r²SCAN gives OsSeS [#31] (remark: without LO-TO splitting) a top zone-centre optical mode of 430 cm^-1. linear response in PBEsol gives Sr2Rh5B4 [#69] an EPC constant λ of 0.61. r²SCAN gives Tl2Te3 [Pnma] a decomposition energy (negative if stable) of 17 meV/atom. r²SCAN+rVV10 gives TcO3F [#14] a volume of 12.8 Å3/atom. When TcO3F (P21/c) is measured, the volume is 13.40 Å³/atom (158 K, diffraction).